Calculations on Ga5AlPAs5 [P3m1, no. 156] (uniaxial strain ∥ [1-100]: +1.5%) with GFN1-xTB (tight binding) yield a mean atomic volume of 24 Å³/atom.
With Stillinger-Weber (force field), we obtain for Cd2HgS3 [P3m1, no. 156] (+1% equibiaxial strain in (0001)) (remark: without LO-TO splitting) a top zone-centre optical mode of 371 cm⁻¹.
With rev-vdW-DF2, we obtain for anti-K2NiF4-type Ca4P2O (+2.25% equibiaxial strain in (110)) a hole conductivity effective mass (directional harmonic mean) of 0.404 m0, an E_strain of 8.876 meV atom⁻¹ and an average in-plane stress (tensile positive) of 2.808 GPa.
Calculations on GaAlP2 [P-4m2] with r2SCAN yield a low-frequency dielectric constant of 10.
Calculations on a 2D form of germanium phosphide with r2SCAN yield a calculated bandgap energy of 2.0 eV.
With r2SCAN+SOC, we obtain for WMo3O12 [Pm] (+1.5% uniaxial strain along [100]) a calculated min. direct gap of 2.851 eV.
With PBE, we obtain for MgMnS2 [C2/m, no. 12] (shear strain of +0.75% between the [001] and [010] directions) a hole conductivity effective mass (directional harmonic mean) of 0.893 m0, a maximum local spin moment of 4.181 Bohr magnetons, an E_strain of 10.77 meV atom⁻¹ and a stress in shear of 0.183 GPa.
Calculations on Sr2PbSnO6 [P4/mmm, no. 123] with r2SCAN (remark: doubtful: the gap is so narrow that the bands may be crossed or inverted) yield a calculated min. direct gap of 1.181 eV.
Calculations on Hg6SSe5 [Cm] with LDA yield a mean atomic volume of 28 Å³/atom.
Calculations on Mg2TiSiO6 [R3, no. 146] with PBEsol (remark: doubtful: it includes the strain energy of another functional's geometry) yield a formation energy from the elements of -2.9 eV/atom.
Calculations on Pd2Ge [P63/mmc] (at 3 GPa) with revPBE yield a calculated bandgap energy of 0.0 eV.
Calculations on LaVTe4 [P2/m] with LDA (remark: doubtful: it includes the strain energy of another functional's geometry) yield a formation energy from the elements of -0.6 eV/atom.
With PBEsol, we obtain for wurtzite aluminum nitride (shear strain of +2.25% between the [1-100] and [0001] directions) a low-frequency dielectric constant of 9. In the lab, unstrained AlN (P63mc) shows a static permittivity of 8.8 (298 K).
With rev-vdW-DF2, we obtain for α-tungsten diphosphide a mean atomic volume of 15 Å³/atom. Experimentally, it has a volume of 14.60 Å³/atom (diffraction).
With PET-OMAD-S (machine-learned potential), we obtain for ordered Cd0.5Hg0.5S [R3m, no. 160] (remark: without LO-TO splitting) a top zone-centre optical mode of 290 cm⁻¹.
With PBE, we obtain for Fe3Co3Ga2 [R-3m, no. 166] (remark: not the ground state; doubtful) a mean atomic volume of 12 Å³/atom.
With PBE, we obtain for gold(I) chloride [P63mc, no. 186] (remark: doubtful: it relaxed to a cell whose proportions differ from the given one's by over 8%; without LO-TO splitting) a top zone-centre optical mode of 286 cm⁻¹.
Calculations on Nb2Co2CuAg [Pmma, no. 51] with r2SCAN+rVV10 yield an electronic density of states near the Fermi level (within about 0.4 eV) of 0.954 states/eV per atom, an electron spin polarization in an energy window around E_F of -0.49 % and a maximum local spin moment of 1.665 Bohr magnetons.
Calculations on ordered Ga0.75Al0.25P [Amm2, no. 38] (at p = 1.5 GPa) with PBEsol yield a calculated bandgap energy of 1.4 eV.
Calculations on CdZnAsBr [R3m, no. 160] with PET-MAD-S 1.6+D3(BJ) (machine-learned potential) yield a polycrystalline shear modulus in the Voigt-Reuss-Hill approximation of 6.07 GPa, an E_VRH of 17.24 GPa, an elastic stiffness constant C11 of 62.45 GPa, an elastic stiffness constant C12 of 56.63 GPa, an elastic stiffness constant C13 of 17.73 GPa and an elastic stiffness constant C33 of 40.10 GPa.
Calculations on zirconium germanate [Cmmm, no. 65] with PBEsol (remark: without LO-TO splitting) yield a top zone-centre optical mode of 781 cm⁻¹. When ZrGeO4 (I41/a) is measured, the highest zone-centre phonon is 802 cm⁻¹ (powder, Raman spectroscopy).
Calculations on zinc silicon nitride [P3m1, no. 156] with PBE+D3(BJ) yield a frequency of the lowest Γ-point optical mode (negative values denote imaginary frequencies) of 161.5 cm⁻¹.
With LDA, we obtain for Ti2NiCu [P21/m] (+0.75% uniaxial strain along [001]) a longest Cu bond length in the first coordination shell of 2.630 Å and a mean ε_trans of -0.241 %.
With PET-OMat-S (machine-learned potential), we obtain for Sn2Pb2CGe3 [R3m] a formation energy from the elements of 0.5 eV/atom.
With PBE, we obtain for Sn3CdO4 [C2/m, no. 12] a calculated min. direct gap of 1.104 eV.
Calculations on Pb2SnSe3 [I4/mmm, no. 139] (at p = 2 GPa) with PBEsol yield a mean atomic volume of 27 Å³/atom.
With PBE, we obtain for silver metaborate [I-42d, no. 122] a formation energy from the elements of -1.4 eV/atom.
With r2SCAN, we obtain for Cd4ZnHgTe6 [Pm, no. 6] (uniaxial strain ∥ [010]: +2.25%) a hole conductivity effective mass (directional harmonic mean) of 0.185 m0, an E_strain of 2.107 meV atom⁻¹ and a stress along the uniaxial loading direction (positive for tension) of 0.911 GPa.
Calculations on TlGaSeTe [C2, no. 5] (shear strain of +3.38% between the [100] and [010] directions) with PBE0@PBE yield a calculated min. direct gap of 1.616 eV.
With GW (G₀W₀@LDA), we obtain for indium monosulfide [C2/m, no. 12] (same cell size and shape as InSe) a calculated bandgap energy of 1.7 eV. As measured, unstrained InS (orthorhombic, Pnnm) has a band gap of 2.07 eV (4.2 K).
With PBE+D3, we obtain for Al4P2AsSb [P-42m, no. 111] a mean atomic volume of 24 Å³/atom.
With rev-vdW-DF2, we obtain for MgSn2O3 [P4/nmm, no. 129] a formation energy from the elements of -1.8 eV/atom.